Simulation summary

Q: What does r2SCAN meta-GGA give for CaNiSc2 (space group P21/m)?
A: The density is 3.15 g/cm3, the energy relative to the most stable decomposition products is 18 meV/atom, the cohesive energy (E_coh) is 3.93 eV atom⁻¹ and the N(E_F) is 0.92 per eV per atom.

Task: estimate the HSE06+D3 result for wurtzite CdTe (space group P63mc).
Answer: calculated electronic band gap 1.72 eV
Experimentally, CdTe (wurtzite, P63mc) has a band gap of 1.53 eV (nanostructure, micro-photoluminescence).

Q: What does r2SCAN meta-GGA give for a (1 1 -3)-oriented Co4Ni surface (space group P21/m)?
A: The surface energy σ is 2.53 J/m².

Task: estimate the r2SCAN meta-GGA result for Mo2N4V (space group Pm).
Answer: max. atomic moment 0.74 μ_B, spontaneous magnetization 0.00 T, Fermi-level spin polarization magnitude 0.00 % and FM stabilisation energy against the most favourable competing order -48.1 meV per magnetic atom